| Compound | Space group | System | Theory | Remark | Result | observed |
|---|---|---|---|---|---|---|
| ordered LaTa0.5Nb0.5O4 | C2 | -0.8% biaxial strain in the (100) plane | TASK | doubtful | hole effective mass (harmonic mean over directions) 2.040 mₑ | - |
| Pd5Ag2Te | I4mm | +2.4% uniaxial strain along [001] | DFT-HSE06 | - | volume 16.6 A^3/atom | - |
| carbon | C2/m | +1% uniaxial strain along [100], other dimensions held | MEAM (force field) | doubtful: it relaxed to a cell whose proportions differ from the given one's by over 8% | strain energy per atom 1.291 meV per atom; tension-positive uniaxial stress 6.778 GPa | - |
| WMoIr2Co4 | Amm2 | - | SevenNet-0 (machine-learned potential) | - | formation energy -0.17 eV/atom | - |
| C3H9Br2ITe | C2/c | - | DFT-HSE06 | - | formation energy -0.22 eV/atom | - |
| MgZn3Hg2Te6 | C2 | +1.6% biaxial strain in the (001) plane | DFT-PBEsol | - | CBM effective mass 0.05 mₑ | - |
| Au7Pb | Fm-3m | - | r2SCAN+rVV10 | - | volume 18.5 A^3/atom | - |
| C12H10Cl2HgN2O4 | P-1 | at 2 GPa | r2SCAN+D3(BJ) | - | d_max from N to its first coordination shell 1.336 Å; relative volume change -9.201 % | - |
| NaMg2AlSeS3 | Cm | -1% biaxial strain in the (010) plane | PET-OMat-S (machine-learned potential) | - | volume 23.9 A^3/atom | - |
| C22H17N | C2 | at 4 GPa | r2SCAN+D3(BJ)-ATM | doubtful: the cell isn't fully relaxed | volume 7.9 A^3/atom | C22H17N (C2) at ambient pressure: volume 9.67 Å³/atom (133 K, diffraction) |
| sodium hexafluorotantalate | Fm-3m | +2% biaxial strain in the (111) plane | DFT-PBEsol | - | calculated minimum direct band gap 6.483 eV | - |
| RhCo3Ni2Al6 | I4/mmm | - | PBEsol+DMFT | - | largest long-lived d-shell local moment in the paramagnetic state 0.310 μ_B; maximum instantaneous local moment of a d shell 1.350 μ_B; quasiparticle mass renormalization 1.422 | - |